Simulation summary

ferroselite (iron diselenide), (010) slab, 17.4 Å thick by DFT (PBEsol) (remark: doubtful) → electron affinity 4.8 eV
ordered AlP0.5Sb0.5 (P3m1, trigonal), (11-20) slab, 12.3 Å thick by RPBE+D3 → electron affinity 3.9 eV
ordered Hf0.5Zr0.5O2 (Pmmn, orthorhombic), (010) slab, 7.1 Å thick by DFT (PBEsol) → electron affinity 2.4 eV
Ga3AlN2P2 (Cm), (010) surface, 8.8 Å film by DFT (r2SCAN) → electron affinity 3.8 eV
ordered Mg0.5Zn0.5O (R3m, rhombohedral), (11-20) slab, 6.5 Å thick by DFT (r2SCAN) → electron affinity 3.3 eV
aluminum antimonide (AlSb), (110) slab, 13.1 Å thick by DFT (PBE) → electron affinity 4.2 eV; vs experiment: electron affinity = 3.6 eV ((110) face, photoelectric threshold minus the band gap)
Se4 Sn1 Ti1 (P2_1/m, monoclinic), nanosheet, N = 2 layers by PBE+D3(BJ) → electron affinity 5.4 eV
CdZn2SSe2 (Cm), (010) surface, 8.1 Å film by HSE06+D3(BJ) → electron affinity 3.7 eV
O3 Pb1 Sn2 (Pmmn, orthorhombic), nanosheet, N = 2 layers by DFT-LDA → electron affinity 3.6 eV
orthorhombic magnesium germanium nitride (Pna2_1, orthorhombic), (100) slab, 11.0 Å thick by DFT (PBEsol) → electron affinity 3.5 eV
β-Si3N4 (P63/m), (0001) surface, 5.8 Å film by DFT-LDA → electron affinity 4.2 eV; vs experiment: Si3N4 (amorphous): electron affinity = 2 eV
zinc-blende GaSb (F-43m), (110) surface, 17.3 Å film by HSE06@PBE → electron affinity 3.8 eV; vs experiment: electron affinity = 4.06 eV (single crystal, (110) face, photoelectric threshold minus gap)